formula & symmetry & case & method & remark & result & expt. \\
\hline
LiNi2Sn & Fm-3m & -2% biaxial strain in the (110) plane & GGA-PBE & - & average DOS within approximately ±0.2 eV of the Fermi level 0.609 states/eV per atom; average Fermi velocity 5.312 10⁵ m/s; total energy per atom referenced to zero strain 6.970 meV atom⁻¹; avg. in-plane stress (+ = tension) -4.267 GPa & - \\
WMo3N4 & P-6m2 & - & PET-MAD-S 1.6 (machine-learned potential) & without LO-TO splitting & top zone-centre optical mode 610 cm^-1 & - \\
AgAuS & No. 63 & - & GGA-PBEsol & - & G_Hill 12.78 GPa; Young's modulus E in the Hill approximation 34.61 GPa; ν_VRH 0.354; speed of sound (longitudinal, polycrystalline) 2.466 km/s; S-wave velocity of the polycrystalline material 1.171 km/s; θD^el 144.5 K & - \\
Cu2GaTlS4 & No. 82 & - & MACE-MPA-0+D3(BJ) (machine-learned potential) & - & lowest Γ-point phonon frequency excluding acoustic modes (imaginary reported as negative) 65.67 cm^-1 & - \\
NaAgTe & No. 129 & - & GGA-PBE & - & atomic volume 26 Å³/atom & - \\
In6P4SbAs & No. 5 & - & GFN1-xTB (tight binding) & - & atomic volume 28 Å³/atom & - \\
ScV2N2Br & P-6m2 & - & SCAN & - & average DOS within approximately ±0.2 eV of the Fermi level 0.700 states/eV per atom & - \\
Cs2RbMn3F9 & No. 194 & - & PBE+U & - & largest on-site spin moment 4.660 Bohr magnetons & - \\
RbCuAlN2 & P-4m2 & - & MACE-MPA-0 (machine-learned potential) & - & lowest Γ-point phonon frequency excluding acoustic modes (imaginary reported as negative) 59.57 cm^-1 & - \\
Er4Co2P5 & No. 164 & - & GGA-PBE & - & atomic volume 19 Å³/atom & - \\
hexagonal zinc telluride & No. 186 & biaxially strained by -1.5% in the (0001) plane & r²SCAN & - & total energy per atom referenced to zero strain 4.591 meV atom⁻¹; avg. in-plane stress (+ = tension) -1.741 GPa & - \\
Hf2TiGeO8 & No. 10 & same cell size and shape as Hf2SnGeO8 & HSE & - & theoretical band gap 3.6 eV & - \\
In3Al2BN6 & P31m & - & PET-OMat-S (machine-learned potential) & - & C44 71.63 GPa; ν_VRH 0.287; speed of sound (longitudinal, polycrystalline) 6.913 km/s; S-wave velocity of the polycrystalline material 3.776 km/s; θD^el 543.1 K & - \\
TaZn2 & Cmmm & -0.8% uniaxial strain along [001] & GGA-PBEsol & - & largest Ta–ligand distance in the first coordination shell 2.824 Å; strain averaged over the two transverse directions 0.271 % & - \\
ZrTiO4 & I-4m2 & - & GW (G0W0@PBE) & - & theoretical band gap 3.9 eV & ZrTiO4 (alloy, Pbcn): band gap 3.65 eV (diffuse reflectance at room temperature) \\
tetragonal PbVO3 & - & - & GGA-PBEsol & - & largest on-site spin moment 0.889 Bohr magnetons & - \\